Sn2NbMo2S10 (P-3m1) by rVV10 => unit-cell parameter a 3.508 Å, cell length c 29.26 Å, calculated density 4.489 g/cm³, avg. NN distance r_NN 2.525 Å
GaAl3N4 (Pm), uniaxially strained by -3% along [100] by PBE => unit-cell parameter a 4.930 Å, unit-cell parameter b 3.170 Å, cell length c 5.488 Å, calculated density 4.002 g/cm³, avg. NN distance r_NN 1.898 Å, shortest bond length from Al to its first coordination sphere 1.883 Å
WMo2ReS8 (Pmm2), uniaxially strained by -1.2% along [010] by rev-vdW-DF2 => unit-cell parameter a 3.158 Å, unit-cell parameter b 12.18 Å, cell length c 5.493 Å, calculated density 6.429 g/cm³, avg. NN distance r_NN 2.403 Å, shortest bond length from W to its first coordination sphere 2.409 Å
InCu7O4 (C2/m), uniaxially strained by +1% along [001] by PBE => unit-cell parameter a 6.382 Å, unit-cell parameter b 6.033 Å, cell length c 9.310 Å, calculated density 5.859 g/cm³, avg. NN distance r_NN 1.910 Å, shortest bond length from In to its first coordination sphere 2.550 Å
cubic LuCu5 by PBEsol => unit-cell parameter a 6.892 Å, calculated density 9.998 g/cm³, avg. NN distance r_NN 2.566 Å, shortest bond length from Cu to its first coordination sphere 2.420 Å, maximum distance from Cu to its first-shell neighbors 2.984 Å [measured: a = 6.97 Å (powder)]
TaSbO5 (I4mm), at 10 GPa by PBEsol => unit-cell parameter a 5.267 Å, cell length c 8.660 Å, calculated density 5.290 g/cm³, avg. NN distance r_NN 1.862 Å, shortest bond length from Ta to its first coordination sphere 1.804 Å, maximum distance from Ta to its first-shell neighbors 1.895 Å
Pd2Ge (P63/mmc), under 15 GPa by PBEsol => unit-cell parameter a 4.187 Å, cell length c 5.388 Å, calculated density 11.59 g/cm³, avg. NN distance r_NN 2.510 Å, Pd-site bond distance averaged over the first neighbor shell 2.714 Å [measured: Pd2Ge (Fe2P type, P-62m) at ambient pressure: density 10.69 g/cm³ (X-ray density)]
LiCoMo2O8 (C2/c) by PBE+U => unit-cell parameter a 9.312 Å, unit-cell parameter b 11.51 Å, cell length c 4.954 Å, ∠(a, c) of the conventional cell 90.30 deg
BaZrS3 (P63/mmc) by PBE => unit-cell parameter a 6.915 Å, cell length c 6.254 Å, calculated density 4.164 g/cm³, avg. NN distance r_NN 2.742 Å
Cu2CoSnSe4 (C2), +2% biaxial strain parallel to (001) by PBE => unit-cell parameter a 8.217 Å, unit-cell parameter b 11.64 Å, cell length c 5.697 Å, calculated density 5.430 g/cm³, avg. NN distance r_NN 2.447 Å, shortest bond length from Sn to its first coordination sphere 2.646 Å [measured: unstrained Cu2CoSnSe4 (tetragonal, I-42m): density 5.66 g/cm³ (calculated from X-ray cell)]
CsNaPdI2Br4 (I-4m2), under 6 GPa by r²SCAN => unit-cell parameter a 7.708 Å, cell length c 8.535 Å, calculated density 5.473 g/cm³, avg. NN distance r_NN 2.726 Å, shortest bond length from Na to its first coordination sphere 3.472 Å, maximum distance from Na to its first-shell neighbors 3.472 Å
HfSiO4 (P-4m2), under 20 GPa by PBE => unit-cell parameter a 3.273 Å, cell length c 5.189 Å, calculated density 8.083 g/cm³, avg. NN distance r_NN 1.868 Å, average distance from the Si site to its 4 nearest neighbors 1.809 Å [measured: HfSiO4 (zircon type (hafnon), I41/amd) at ambient pressure: density 6.97 g/cm³ (synthetic)]
YSn3 (Fm-3m), under 1 GPa by PBEsol => unit-cell parameter a 7.485 Å, calculated density 7.049 g/cm³, avg. NN distance r_NN 3.241 Å, shortest bond length from Sn to its first coordination sphere 3.241 Å, maximum distance from Sn to its first-shell neighbors 3.241 Å, ΔV/V_0 -1.606 %
Hf3Zr3AlSn (R-3) by r²SCAN => unit-cell parameter a 7.854 Å, cell length c 19.25 Å, calculated density 9.254 g/cm³, avg. NN distance r_NN 2.831 Å
KBiHf2O6 (Pmm2) by PBE => unit-cell parameter a 4.119 Å, unit-cell parameter b 8.343 Å, cell length c 4.183 Å, calculated density 8.098 g/cm³, avg. NN distance r_NN 2.155 Å
InBiS2 (P-6m2), at 6 GPa by PBEsol => unit-cell parameter a 3.554 Å, cell length c 8.694 Å, calculated density 6.774 g/cm³, avg. NN distance r_NN 2.585 Å, shortest bond length from Bi to its first coordination sphere 2.739 Å, maximum distance from Bi to its first-shell neighbors 2.739 Å
Ti2TaRu3 (P4/mmm) by LDA => unit-cell parameter a 3.046 Å, cell length c 9.226 Å, calculated density 11.25 g/cm³, avg. NN distance r_NN 2.635 Å
ZrTi3Si4 (Pmmm) by PBEsol => unit-cell parameter a 3.669 Å, unit-cell parameter b 4.279 Å, cell length c 7.641 Å, calculated density 4.805 g/cm³, avg. NN distance r_NN 2.626 Å
NaLi4VO4 (Pmmn) by PBE+U => unit-cell parameter a 6.580 Å, unit-cell parameter b 7.239 Å, cell length c 4.793 Å
trigonal Te (P3221) by PBE => unit-cell parameter a 4.492 Å, cell length c 5.952 Å, calculated density 6.111 g/cm³ [measured: a = 4.45, c = 5.92 Å (hexagonal), density 6.24 g/cm³ (hexagonal-rhombohedral, metallic)]
Ni2GeSi (P21) by LDA => unit-cell parameter a 4.545 Å, unit-cell parameter b 4.493 Å, cell length c 4.565 Å, calculated density 7.773 g/cm³, avg. NN distance r_NN 2.345 Å, ∠(a, c) of the conventional cell 91.24 deg
CaCdCl4, sheet, -1.5% uniaxial strain in its plane, at right angles to a shortest lattice vector by PBE => unit-cell parameter a 4.026 Å, unit-cell parameter b 6.803 Å, avg. NN distance r_NN 2.683 Å, thickness between the outermost atoms 2.906 Å, shortest bond length from Cl to its first coordination sphere 2.654 Å, maximum distance from Cl to its first-shell neighbors 2.754 Å
rutile GeO2 (P42/mnm) by PBE => unit-cell parameter a 4.467 Å, cell length c 2.894 Å, calculated density 6.017 g/cm³, avg. NN distance r_NN 1.892 Å [measured: a = 4.395, c = 2.852 Å (argutite (tetragonal)), density 6.239 g/cm³ (tetragonal, 298 K)]
Cs2KFe2O4 (Cc) by PBE+U => unit-cell parameter a 6.488 Å, unit-cell parameter b 17.59 Å, cell length c 6.775 Å, ∠(a, c) of the conventional cell 116.4 deg